DFT results

- NaSnN in P63mc, (0001) surface: r2SCAN+rVV10 (remark: may be polar) surface energy 0.90 J/m²
- D019 Fe3Sn in P63/mmc, No. 194: r2SCAN meta-GGA elongation of the equilibrium shape 1.32, flatness of the equilibrium shape 1, share of the equilibrium shape on its main form of face 59 %, mean surface energy of the equilibrium shape 1.353 J/m², formation energy of a 5 nm particle 0.220 eV per atom, sphericity of the equilibrium shape 0.92
- rutile SnO2 in P42/mnm, No. 136: G0W0@r2SCAN (with r2SCAN's spin-orbit coupling added) calculated least direct gap by G0W0 with spin-orbit coupling 3.31 eV, calculated excess of the least direct gap over the band gap by G0W0 with spin-orbit coupling 0.00 eV
- CdSc2O4 in Fd-3m, No. 227: r2SCAN meta-GGA density 4.86 g/cm³, energy above competing phases 1 meV/atom, cohesive energy 6.03 eV/atom
- SrPd3In2(21-31) slab in P6/mmm, No. 191: r2SCAN meta-GGA surface energy 1.10 J/m²
- C4H4I2 in P-1, No. 2: HSE06 hybrid DFT calculated least direct gap 3.66 eV, calculated band gap with spin-orbit coupling 3.44 eV
- Ti5NbC3 in C2/m, No. 12: r2SCAN meta-GGA shear modulus 119 GPa, Young's modulus 298 GPa
- ZnSn3Nb2O9 in Cm, No. 8: r2SCAN meta-GGA calculated least direct gap 2.57 eV
- Pd8Au2Al(51-1) slab in C2/m, No. 12: RPBE (remark: on (51−1), nearest to Pd) barrier to splitting gaseous H2 in RPBE 0.04 eV
- Y2Ni12As7 in P-6: r2SCAN+rVV10 shear modulus 56 GPa, Young's modulus 150 GPa
- calcite-type ScBO3 in R-3c: r2SCAN meta-GGA volume 10.0 Å³ per atom [expt.: volume = 9.93 Å³/atom (diffraction)]
- AuPSe in Pnma, No. 62: r2SCAN meta-GGA energy of formation -0.02 eV per atom